First-principles data

Crystal; Symmetry; System; Method; Result; observed
Hg2 S2 Se1 Zn1; P3m1; -; PBE; "unit-cell edge length a 4.153 Å; unit cell dimension c 10.35 Å; calculated density 6.552 g cm⁻³; avg. NN distance rNN 2.496 Å; minimum distance between any two atoms 2.342 Å"; -
GaAlNP; P3m1; Ge substituting for Ga (next to 4 N), 1 in 8; PBEsol; "unit-cell edge length a 3.539 Å; unit cell dimension c 11.57 Å; mean distance between the dopant and its 4 nearest neighbours 2.009 Å; relative variation of the volume per atom 1.024 %"; -
layered perovskite Cs₃Sb₂Br₉; -; magnesium on the antimony site, 16.7% Mg doping; PBE; "unit-cell edge length a 8.078 Å; unit cell dimension c 9.860 Å; mean distance between the dopant and its 6 nearest neighbours 2.751 Å; relative variation of the volume per atom -2.431 %"; -
Ag1 Cu1; P4/nmm; -; r²SCAN; "unit-cell edge length a 2.820 Å; unit cell dimension c 7.242 Å; calculated density 9.882 g cm⁻³; avg. NN distance rNN 2.586 Å; minimum distance between any two atoms 2.473 Å"; Ag1 Cu1 (amorphous): density 9.75 g/cm³ (metallic glass)
Cd1 Mg1 S1 Se1; Pmm2; antimony on the selenium site (site 1 of 3), 1 of 6 replaced; PBEsol; "unit-cell edge length a 4.138 Å; lattice constant b 4.139 Å; unit cell dimension c 18.22 Å; mean distance between the dopant and its 4 nearest neighbours 2.762 Å; relative variation of the volume per atom 2.368 %"; -
rocksalt EuS; Fm3̄m; antimony on the sulfur site, 25% Sb doping; PBE; "unit-cell edge length a 6.042 Å; mean distance between the dopant and its 6 nearest neighbours 3.021 Å; relative variation of the volume per atom 10.99 %"; -
Hf1 N1 Zr1; Pmn2₁; -; PBE; "unit-cell edge length a 3.283 Å; lattice constant b 5.395 Å; unit cell dimension c 5.382 Å; calculated density 9.886 g cm⁻³; avg. NN distance rNN 2.250 Å; minimum distance between any two atoms 2.241 Å"; -
Ag1 Al1 S2; P3m1; scandium on the aluminum site, 1 of 9 replaced; PBEsol; "unit-cell edge length a 3.527 Å; unit cell dimension c 6.722 Å; mean distance between the dopant and its 6 nearest neighbours 2.552 Å; relative variation of the volume per atom 1.315 %"; -
cubic Cs₂AgBiCl₆; -; titanium on the bismuth site, 1 of 4 replaced; PBE; "unit-cell edge length a 10.85 Å; mean distance between the dopant and its 6 nearest neighbours 2.459 Å; relative variation of the volume per atom -2.647 %"; -
Mn1 O4 S1; Cmcm; -; PBE; "unit-cell edge length a 5.325 Å; lattice constant b 8.177 Å; unit cell dimension c 6.924 Å; calculated density 3.327 g cm⁻³; avg. NN distance rNN 1.590 Å; average bond length from Mn to its 6 closest atoms 2.216 Å"; a = 5.267, b = 8.046, c = 6.848 Å (diffraction, on the paper's own axes), density 3.46 g/cm³ (α, X-ray density, from lattice constants)
AlF3; Cmcm; Cd substituting for Al (site 1 of 2), 1 in 6; PBEsol; "unit-cell edge length a 7.107 Å; lattice constant b 12.20 Å; unit cell dimension c 7.238 Å; mean distance between the dopant and its 6 nearest neighbours 2.115 Å; relative variation of the volume per atom 4.181 %"; -
α-quartz SiO2; P3221; -; PBEsol; "unit-cell edge length a 4.948 Å; unit cell dimension c 5.441 Å"; a = 4.91, c = 5.41 Å (α-quartz)
wurtzite BeO; P6₃mc; -; PBE; "unit-cell edge length a 2.713 Å; unit cell dimension c 4.407 Å; calculated density 2.956 g cm⁻³; avg. NN distance rNN 1.657 Å; average bond length from Be to its 4 closest atoms 1.659 Å"; a = 2.7, c = 4.39 Å (hexagonal), density 3 g/cm³ (fiber)
RbBi2; I41/amd; -; PBEsol; "unit-cell edge length a 6.668 Å; unit cell dimension c 9.708 Å; calculated density 7.747 g cm⁻³; avg. NN distance rNN 3.529 Å; average bond length from Rb to its 16 closest atoms 3.992 Å"; -
Mg4SSe3; R3m; -; LDA; "unit-cell edge length a 4.106 Å; unit cell dimension c 40.29 Å; calculated density 3.102 g cm⁻³; avg. NN distance rNN 2.497 Å; minimum distance between any two atoms 2.425 Å"; -
TaNbC2; P-6m2; P substituting for C (next to 3 Nb and 3 Ta), under +1.5% of biaxial strain in the (0001) plane, 25% P; PBE; "unit-cell edge length a 3.101 Å; unit cell dimension c 12.15 Å; mean distance between the dopant and its 6 nearest neighbours 2.544 Å; relative variation of the volume per atom 6.288 %"; -
marcasite FeS₂; Pnnm; -; LDA; "unit-cell edge length a 4.348 Å; lattice constant b 5.309 Å; unit cell dimension c 3.327 Å"; a = 4.447, b = 5.429, c = 3.385 Å (marcasite, single crystal, 160 K, Pnnm setting, single-crystal X-ray diffraction, on the paper's own axes)
Hf1 O4 Zr1; P2₁/m; nitrogen on the oxygen site (site 4 of 4), 6.25% N doping; PBEsol; "unit-cell edge length a 6.258 Å; lattice constant b 3.573 Å; unit cell dimension c 6.275 Å; mean distance between the dopant and its 2 nearest neighbours 2.081 Å; relative variation of the volume per atom 0.695 %"; -
AgPS3; C2/m; -; PBE; "unit-cell edge length a 10.94 Å; lattice constant b 7.292 Å; unit cell dimension c 7.746 Å; calculated density 3.092 g cm⁻³; avg. NN distance rNN 2.158 Å; conventional-cell β 125.2 degrees"; a = 11.21, b = 6.998 Å (X-ray diffraction, on the paper's own axes)
B1 W2; I4/mcm; -; r²SCAN; "unit-cell edge length a 5.561 Å; unit cell dimension c 4.759 Å"; a = 5.564, c = 4.74 Å (tabulated value quoted from Samsonov et al.)
In2PSb; R3m; Mg substituting for In (next to 1 P and 3 Sb), 1 in 14; PBEsol; "unit-cell edge length a 4.334 Å; unit cell dimension c 21.81 Å; mean distance between the dopant and its 4 nearest neighbours 2.668 Å; relative variation of the volume per atom -0.980 %"; -
Ca2 N1; R3̄m; -; r²SCAN; "unit-cell edge length a 3.602 Å; unit cell dimension c 19.30 Å; calculated density 2.164 g cm⁻³; avg. NN distance rNN 2.426 Å; minimum distance between any two atoms 2.426 Å"; a = 3.638 Å (anti-CdCl2 type)
Ba2 O4 Sn1; I4/mmm; gallium on the tin site, 1 of 5 replaced; PBE; "unit-cell edge length a 4.207 Å; unit cell dimension c 13.40 Å; mean distance between the dopant and its 6 nearest neighbours 2.057 Å; relative variation of the volume per atom -1.081 %"; -
Bi2 Ge1 Se2 Te2; R3̄m; -; PBEsol; "unit-cell edge length a 4.136 Å; unit cell dimension c 39.16 Å; calculated density 7.760 g cm⁻³; avg. NN distance rNN 2.921 Å; minimum distance between any two atoms 2.784 Å"; -
In2PAs; P3m1; -; LDA; "unit-cell edge length a 4.189 Å; unit cell dimension c 20.56 Å"; -
SnSSe; P2/m; -; PBE+D3(BJ); "unit-cell edge length a 5.929 Å; lattice constant b 3.757 Å; unit cell dimension c 6.491 Å; calculated density 5.277 g cm⁻³; avg. NN distance rNN 2.638 Å; conventional-cell β 90.62 degrees"; -
Sc1 Se1; I4/mmm; iodine on the selenium site, biaxial ε∥ = -1.6% on (001), doping level 1/16; PBE; "unit-cell edge length a 3.810 Å; unit cell dimension c 5.552 Å; mean distance between the dopant and its 6 nearest neighbours 2.942 Å; relative variation of the volume per atom 0.967 %"; -
sellaite (MgF₂); -; -; PBEsol; "unit-cell edge length a 4.625 Å; unit cell dimension c 3.055 Å"; a = 4.623, c = 3.052 Å (rutile, tetragonal, 300 K, synchrotron powder XRD)
rock-salt TiC; Fm-3m; -; PBEsol; unit-cell edge length a 4.300 Å; a = 4.324 Å (powder, X-ray diffraction)
PdNi7Ge4Si4; Pm; Pb substituting for Ge (next to 6 Ni and 2 Si), 25% Pb; r²SCAN; "unit-cell edge length a 5.453 Å; lattice constant b 6.764 Å; unit cell dimension c 5.919 Å; mean distance between the dopant and its 8 nearest neighbours 2.684 Å; relative variation of the volume per atom 5.095 %"; -
LiNbO3-type LiTaO₃; -; -; PBE; "unit-cell edge length a 5.191 Å; unit cell dimension c 13.91 Å"; a = 5.155, c = 13.784 Å (undoped, melt Li/Ta 0.951, powder X-ray diffraction)
As1 Ga2 In1 Sb2; P3m1; tin on the gallium site (next to 3 As and 1 Sb), 1 of 8 replaced; PBEsol; "unit-cell edge length a 4.370 Å; unit cell dimension c 10.64 Å; mean distance between the dopant and its 4 nearest neighbours 2.772 Å; relative variation of the volume per atom 2.590 %"; -